In the lab, C (Fd-3m) shows a volume of 5.67 Å³/atom (293 K, diffraction). According to AM05, cubic diamond (carbon) has an atomic volume of 6 Å³ per atom.
According to GGA-PBE, SrCa₂Ni₃O₆ in Cmmm has an atomic volume of 12 Å³ per atom.
At the GGA-PBEsol level, ScInAl₂O₆ in R3 (-1% isotropic strain within the (112̄0) plane) shows an E_strain of 2.042 meV/atom and a half-trace of the in-plane stress tensor (compression negative) of -3.302 GPa.
At the GFN1-xTB (tight binding) level, GeSi₅ in P3m1 (-2% isotropic strain within the (0001) plane) shows an atomic volume of 22 Å³ per atom.
According to LAK, HfMoN₂ in C2/m has a DOS near E_F (about ±0.4 eV) of 0.306 states/eV per atom.
At the PBE0@PBE level, Mg₆S₄TeSe in P3 shows a calculated VBM–CBM gap of 4.3 eV.
According to r²SCAN, rhombohedral LaAlO3 in R-3c (+3% biaxial strain in the (0001) plane, other dimensions held) has an orientationally averaged effective hole mass (harmonic average) of 1.109 m_0, an E_strain of 27.92 meV/atom and a half-trace of the in-plane stress tensor (compression negative) of 13.24 GPa.
According to GGA-PBE, Sc5Al3N8 in P2/m (Pm order with 54% unlike pairs) has a calculated VBM–CBM gap of 0.5 eV.